DFT results

Calculations on CdFeCl4 (P-42c) with r2SCAN+U yield a volume of 28.9 Å³/atom.
Calculations on rubidium hexafluorohafnate (P-3m1) with r2SCAN+rVV10 yield a density of 5.17 g/cm³, an energy above competing phases of 6 meV/atom and a cohesive energy of 5.26 eV/atom.
Calculations on MgHgSn2F6 (C2/c) with r2SCAN meta-GGA yield a density of 4.86 g/cm³, an energy above competing phases of 53 meV/atom and a cohesive energy of 3.94 eV/atom.
With DFT (PBE), we obtain for MnHfTa2O6 (P1) a magnetic moment of 0.30 μB/atom.
Calculations on LaZn5 (P6/mmm) with DFT (PBE) yield a magnetic moment of 0.00 μB/atom.
With r2SCAN meta-GGA, we obtain for CaLaNi8C2 (P6/mmm) a density of 7.58 g/cm³, an energy above competing phases of 14 meV/atom, a cohesive energy of 5.07 eV/atom and a states at Fermi level of 0.65 per eV per atom.
Calculations on Mn2NiPtSb2 (R3m) with r2SCAN meta-GGA yield a density of 9.08 g/cm³, an energy above competing phases of 11 meV/atom, a cohesive energy of 4.13 eV/atom and a states at Fermi level of 0.31 per eV per atom.
With r2SCAN+U, we obtain for MoO(PO4) (Cc) a density of 3.96 g/cm³. In the lab, MoO(PO4) (P4/n) shows a density of 4.19 g/cm³ (single crystal, X-ray density, X-ray diffraction).
With HSE06+D3, we obtain for nitrosyl chloride (Cm) a calculated band gap of 3.21 eV.
Calculations on BaSrSnO4 (I4mm) with AFQMC on the volume (against r2SCAN) yield a correction by AFQMC to the volume of -0.9 %.
With r2SCAN+rVV10, we obtain for Zn(OH)2 (P21) a magnetic moment of 0.00 μB/atom.
Calculations on La4Mn (P-3m1) with DFT (PBE) yield a largest atomic moment of 3.65 μB, a magnetisation of 0.21 T, a size of the spin polarisation at Fermi level of 13 % and a lead of parallel spins over the best other order of 1 meV per magnetic atom.
Calculations on Fe4Ni3H3 (R3) with r2SCAN meta-GGA yield a magnetic moment of 1.25 μB/atom.
Calculations on molybdenum tetrachloride (Immm) with r2SCAN+rVV10 yield a magnetic moment of 0.20 μB/atom.
Calculations on B2O3 (I213) with HSE06 hybrid DFT yield a formation energy of -2.48 eV/atom. Experimentally, B2O3 (phase not stated) has a formation enthalpy of -1263.6 kJ/mol (298 K).
Calculations on LaNiHgH2 (P6_3/mmc) with r2SCAN meta-GGA yield a formation energy of -0.47 eV/atom.
With HSE06 hybrid DFT, we obtain for ZnAl3TiN5 (P6_3mc) a calculated least direct gap of 2.58 eV.
Calculations on gallium oxychloride (Cmcm) with r2SCAN+rVV10 yield a calculated band gap of 4.48 eV.
With r2SCAN meta-GGA, we obtain for Cs2Fe2AsP (P4mm) a volume of 34.8 Å³/atom.
Calculations on Mo6ReMn (R-3m) with a learned potential, on a structure that the potential relaxed and DFT didn't yield a volume by a learned potential, on a structure that it relaxed and DFT didn't of 15.08 Å³ per atom, a formation energy by a learned potential, on a structure that it relaxed and DFT didn't of 0.065 eV per atom and an energy above rivals by a learned potential, on a structure that it relaxed and DFT didn't of 70 meV per atom.
Calculations on Ba2PCl (R-3m) with DFT (PBE) yield a volume of 36.0 Å³/atom. Experimentally, it has a volume of 35.15 Å³/atom (diffraction).
Calculations on SrAgSF (P4/nmm) with HSE06 hybrid DFT yield a volume of 19.0 Å³/atom.
Calculations on Cs2ZrWN4 (I-4) with DFT (PBE) yield a formation energy of -0.81 eV/atom.
Calculations on Sr11Re4O24 (I41/a) with r2SCAN meta-GGA (remark: the magnetic order is undecided) yield a magnetic moment of 0.05 μB/atom.
Calculations on titanium dichloride (Fd-3m) with r2SCAN+U+rVV10 yield a largest altermagnetic splitting of 0.18 eV, a mean altermagnetic splitting of 0.028 eV and a lead of the best altermagnetic order over the best other of 1.2 meV per magnetic atom.
With HSEsol, we obtain for Na4TiSe4 (P-42_1c) a calculated least direct gap of 2.82 eV and a density of 3.30 g/cm³.
With r2SCAN meta-GGA, we obtain for ordered Na0.5Li0.5BaF3 (Cmc2_1) a magnetic moment of 0.00 μB/atom.
With r2SCAN+rVV10, we obtain for Rb2SnI4 (Cmce) a density of 3.99 g/cm³, an energy above competing phases of 45 meV/atom and a cohesive energy of 2.74 eV/atom.
Calculations on Be7Se4S3 (R3) with HSEsol yield a volume of 15.6 Å³/atom.
Calculations on Pb4O(PO4)2 (C2) with DFT (PBE) yield a density of 6.50 g/cm³, an energy above competing phases of 27 meV/atom and a cohesive energy of 4.88 eV/atom.
With r2SCAN meta-GGA, we obtain for Sc2Pb (Pnma) a density of 6.91 g/cm³, an energy above competing phases of 47 meV/atom, a cohesive energy of 4.11 eV/atom and a states at Fermi level of 0.58 per eV per atom.
With r2SCAN meta-GGA, we obtain for Sc2Zr3N6 (C2/m) a magnetic moment of 0.00 μB/atom.